First-principles data

When SrHCl (P4/nmm) is measured, a = 4.092, c = 6.947 Å (PbFCl type) and the density is 3.52 g/cm³ (PbFCl type).
Task: estimate the DFT (PBE) result for SrHCl in P4/nmm, tetragonal.
Answer: lattice constant a 4.128 Å, lattice constant c 7.029 Å, density 3.440 g/cm³, mean distance to the nearest neighbour 2.701 Å and mean distance from Cl to its 9 nearest neighbours 3.157 Å

Task: estimate the DFT-LDA result for SnGeSi10 in Cm, monoclinic.
Answer: energy of formation 0.04 eV per atom

Q: What does MACE-MPA-0 (machine-learned potential) give for the (100) face of Cu2Pt in I4/mmm, tetragonal (5.5 Å film)?
A: The surface energy is 1.54 J/m².

Q: What does HSE06@PBE give for Li3NbTe4 in P-43m?
A: The calculated band gap is 2.40 eV.

Q: What does DFT-LDA give for a sheet of Sb2SeTe2 in R3m (1 layer) (remark: doubtful)?
A: The ionization potential is 5.57 eV.

Task: estimate the DFT (PBEsol) result for the (100) face of NiPtV in Imm2, orthorhombic (6.6 Å film).
Answer: mean distance to the nearest neighbour 2.461 Å, distance between the film's outermost nuclei 5.249 Å and shortest distance between two atoms 2.408 Å

Q: What does optB88-vdW give for a 2D slab of FeOCl in Pmmn, orthorhombic (3 layers) (remark: not the ground state)?
A: The net moment is 1.43 μB per atom.

Task: estimate the DFT (PBEsol) result for Mn3Ge in P63/mmc, hexagonal.
Answer: volume 11.5 Å³ per atom

Experiment gives bulk CdO (Fm-3m) a smallest direct gap of 2.28 eV (100 K, thermoreflectance).
Q: What does hybrid DFT (HSE06) give for the (110) surface of CdO in F-43m (3.6 Å film)?
A: The calculated smallest direct gap is 2.227 eV.

Q: What does DFT (r2SCAN) give for ordered Ba0.5Sr0.5ZrO3 in P4/mmm, tetragonal?
A: The lattice constant a is 4.178 Å, the lattice constant c is 8.356 Å, the density is 5.731 g/cm³, the mean distance to the nearest neighbour is 2.253 Å and the mean distance from Sr to its 12 nearest neighbours is 2.929 Å.

Q: What does RPBE give for PtBaSi3 in I4mm, tetragonal (remark: doubtful: it includes the strain energy of another functional's geometry)?
A: The energy of formation is -0.52 eV per atom.

Q: What does PBE0@PBE give for the (010) surface of Al4PAs3 in Cm (7.9 Å film)?
A: The ionization potential is 6.35 eV.